According to DFT (LDA), PbGeSSe (Pmc2₁) (-1.5% isotropic strain within the (010) plane) has an effective mass of electrons of 0.23 m0.
At the CHGNet 0.3.0 (machine-learned potential) level, NaCuSe (P4/nmm) (+2% uniaxial strain parallel to [110]) shows a mean atomic volume of 19 Å^3/atom. Measurements on unstrained NaCuSe (P4/nmm) find a volume of 19.11 Å³/atom (diffraction).
According to DFT (r2SCAN), cubic antiperovskite Li₃OCl has a computed Eg of 5.6 eV.
According to LDA (VWN), BP (P6̄m2) (remark: doubtful: the k-points may have missed a band edge, or a crossing of bands) has a computed Eg of 0.6 eV. Experiment gives BP (adamantine, F-43m) a band gap of 2.0 eV (300 K).
At the GLLB-SC level, Hf₂ZrO₆ (I4/mmm) (under an applied pressure of 4 GPa) shows an effective mass of electrons of 1.80 m0.
According to DFT (r2SCAN), ZrVCSi (R3m) has an electronic DOS in a window of about ±0.2 eV centered on the Fermi energy of 0.483 states/eV per atom, a mean Fermi velocity ⟨vF⟩ of 3.627 10⁵ m/s, a spin polarisation of the electronic states near the Fermi level of -2.25 % and a largest on-site spin moment of 0.629 μB.
At the DFT-PBE level, AuZr2 (I4/mmm) (on the lattice of CuZr2) shows a mean nearest-neighbour distance of 2.908 Å and an average nearest-neighbor distance at the 12-coordinate Au site of 3.017 Å.
According to PET-MAD-S 1.6 (machine-learned potential), C15 SrPd₂ (Fd3̄m) (with the lattice vectors of CaPd₂) has a bulk modulus of 115 GPa.
According to DFT-PBEsol, 2H-CuInO₂ (P6₃/mmc) (remark: without LO-TO splitting) has a highest optical phonon frequency at Γ of 704 cm^-1. Experimentally, CuInO2 (3-layer polytype, R-3m) has a highest zone-centre phonon of 678 cm⁻¹ (powder, Raman).
At the DFT-PBE level, Sr₂HfSnO₆ (Fm3̄m) shows a min. optical phonon freq. at Γ (imag. as negative) of -159.8 cm^-1.
At the PET-OMat-S+D3(BJ) (machine-learned potential) level, K₃HI₂ (P4/mmm) shows a formation energy from the elements of -1.1 eV per atom.
According to DFT-PBEsol, WMo (Cmme) (+1.5% isotropic strain within the (001) plane) has an electronic DOS in a window of about ±0.2 eV centered on the Fermi energy of 0.547 states/eV per atom, a mean Fermi velocity ⟨vF⟩ of 7.414 10⁵ m/s, an energy relative to the unstrained structure of 9.568 meV/atom and a half-trace of the in-plane stress tensor (compression negative) of 6.836 GPa.